Crystal, Space group, System, measured, Theory, Remark, Result
the reaction Co(tmeda)* → Co(CH3N(CH2)CH2CH2N(CH3)CH3)* + H* on Co/Si-terminated CoSi(100), -, tmeda: tetramethylethylenediamine, -, rev-vdW-DF2, this method puts whole depositions too far uphill, ΔE_rxn (species adsorbed separately) -0.17 eV
Al-doped rutile TiO2 with 2 Al replacing Ti and 1 O vacancy per 16 formula units, -, "lowest-energy ordering sampled, (101) thin film, biaxial misfit strain of +1%, P1 structure, undistorted rutile axes, clamped single domain at 0 K", -, r2SCAN+rVV10 with PBEsol's Born charges and ε∞, "this method missed its lab check; the rutile cell can't hold a distortion that may lower it; functionals disagree over twofold along one direction; for one orientation of the dopants; the cell is polar, so this may be a frozen ferroelectric's response; undoped rutile TiO2 comes out much too soft", mean static dielectric constant ε0 199; static k value in the film thickness direction 296; εs along a 109; static dielectric tensor component εbb 113; total (ionic + electronic) dielectric constant in the c direction 376
orthorhombic antimony selenide, "Pnma, orthorhombic", "Na incorporated on the Sb sublattice, Wyckoff position 4c, coordinated by 6 Se at an average distance of 2.95 Å", -, DD-RSH-CAM, -, transition level ε(0/-2) measured from the VBM 0.41 eV; transition level ε(0/-2) measured down from the CBM 0.99 eV
the aqueous cleavage of the Y-O bond of Y(OH)2(H2O)-OY(OH)2(H2O) (a cluster model of Y2O3) by H2O2 (keeping its O-O bond), -, "3 further explicit waters, etchant at 1 mol/L, a path on which the metal first binds the new group", -, LC-ωPBE-D3(BJ)/SMD//B3LYP-D4, "this method missed its lab check; the metal has fewer neighbors than in many solids, so may react far more easily than its film; the metal may hold too few waters; ωB97M-V's barriers on metals are below measured ones; forms with a further bridge, which can be much lower, were left out", "overall free-energy barrier ΔG‡ (25 °C, largest climb from the reactants or any earlier minimum) 49.6 kJ/mol; log10 of the Eyring rate constant per bond (s⁻¹) at 25 °C and 1 M etchant 4.1"
α-cristobalite SiO2(101) surface with 4.9 OCH3 groups per nm², -, "reaction SiMe3(NMe2) → SiMe3* + NMe2* (opening one of the surface's Si-O bonds; SiMe3(NMe2) = (dimethylamino)trimethylsilane), surface cell area 1.63 nm², p = 10 Pa", -, transition-state theory on r2SCAN+rVV10, "this method missed its lab check on sticking probabilities; a lower path may exist; a lower, reacted state exists; the product can fall back, so it assumes a further step that takes 1 s; with estimated vibrations", "log10 of the net rate per site in s⁻¹ at 150 °C, for this reaction in the absence of competing ones -40.5; log10 of the net rate per site in s⁻¹ at 250 °C, for this reaction in the absence of competing ones -36.2; log10 of the net rate per site in s⁻¹ at 350 °C, for this reaction in the absence of competing ones -33.2; log10 of the net rate per site in s⁻¹ at 450 °C, for this reaction in the absence of competing ones -31.1"
clean Cu(111), -, "ordered monolayer of the thiol C2H6S (R-SH → RS* + ½ H2, R = ethyl), areal density 5.21 nm⁻², 2-molecule supercell", -, r2SCAN+rVV10 on rev-vdW-DF2 geometries, this kind of calculation missed its lab check; without the metal adatoms that real thiolates bind; such changes were mostly too negative, work function shift ΔΦ on coating -1.49 eV
amorphous Ga2O3 (a-Ga2O3), -, "O atom (bonded to 3 Ga; 3.53 Å from the defect) at interstitial H (charge +1; as a hydroxyl; nearest metals Ga at 2.5 Å, Ga at 2.6 Å, Ga at 2.9 Å, Ga at 3.0 Å and Ga at 3.3 Å)", -, LAK on r2SCAN geometries, such values missed their lab check; a learned potential made the glass, ¹⁷O C_Q 5.68 MHz
Si(001)-(2×1):H surface (termination intact outside the sites involved), -, "band of the Sb-H stretch of SbH2 bonded to Ge (2 modes per cell) at the reacting site after the step SbH3(g) → SbH2* + H* (at the two atoms of one dimer (bare Ge and bare Ge)), 2.4 nm² surface cell", -, PBEsol, "not checked against measurements; the product may have lower forms; rough, from few k-points", "IIR per cell (in-plane, x + y) 230 km/mol"
"slab model of the orthorhombic Pca21 Hf0.5Zr0.5O2 (110) surface (free-standing, 8 cation layers)", -, "c-axis polarization, alternating hafnium and zirconium planes, NH3 uptake of 3 per 37 Å² per side", -, r2SCAN+rVV10, not checked against measurements, "effective coordination number (ECN) in cation layer 1 from the surface, top and bottom averaged 6.4; effective coordination number (ECN) in cation layer 2 from the surface, top and bottom averaged 6.6; effective coordination number (ECN) in cation layer 3 from the surface, top and bottom averaged 6.8; effective coordination number (ECN) in cation layer 4 from the surface, top and bottom averaged 6.8"
the reaction Al(Me-amd)Cl2* → Al(Me-amd)Cl* + Cl* on Al/Co-terminated CoAl(110), -, "Me-amd: N,N'-dimethylacetamidinate", -, RPBE//rev-vdW-DF2, this method puts whole depositions too far uphill, ΔE_rxn (species adsorbed separately) -0.77 eV
a-In–Ga–Zn–O with cation ratio In:Ga:Zn = 1:3:6, -, "Ga atom (with a share of the trapped electrons; neighbours O at 1.82, 1.90 and 1.92 Å; nearest metal Ga at 2.36 Å; 2.64 Å from the defect) at an O vacancy (charge 0; the missing O was bonded to 1 Ga and 3 Zn; nearest metals Zn at 2.1 Å, Zn at 2.1 Å, Zn at 2.5 Å, Ga at 2.6 Å and Ga at 3.1 Å)", -, r2SCAN, "such values missed their lab check; a learned potential made the glass; the sign means little, as η is near 1", ⁷¹Ga quadrupole coupling constant (C_Q) -21.5 MHz; quadrupole asymmetry parameter η 0.98
one Ne atom on free-standing graphene with a six-atom hole (one ring) whose 6 rim atoms each carry one H, -, -, -, RPBE-D3(0) on r2SCAN+rVV10 geometries, r2SCAN+rVV10 missed its lab check on the few such cases measured, "E_ads (physisorption, negative = bound) -0.049 eV"
cubic Na2CdPb, "F-43m, cubic", -, a = 7.39 Å (diffraction), r2SCAN, -, a 7.372 angstrom
clean GaAs(110) surface, -, "C atom (in C2H6N; bonded to 3 H and N; one of 2 alike) of the adsorbed product of the step SiMe3(NMe2) → SiMe3* + NMe2*, surface coverage 0.74 nm⁻²", -, PBEsol ΔSCF on r2SCAN+rVV10 geometries, "its lab check passed, but had no case like this; the product may have lower forms", C 1s XPS binding energy referred to the vacuum level of the surface before adsorption and calibrated to a single measured peak 289.72 eV
rhombohedral PtTe, "R-3m, rhombohedral", -, -, PBEsol, "without dispersion, so weakly bound layers or chains may lie too far apart", hexagonal lattice constant a 3.962 angstrom; hexagonal lattice constant c 19.864 angstrom
polar o-ZrO2 co-doped on the cation sublattice with Al (6.25%) and Ta (6.25%), -, "(001)-oriented film, ε = 0% (biaxial), one Zr28Al2Ta2O64 special quasirandom structure, monodomain, x1 along the long cell axis, x3 along P referenced to fluorite", -, r2SCAN, not checked against measurements, stiffness matrix element C44 81 GPa; stiffness matrix element C55 58 GPa; stiffness matrix element C66 104 GPa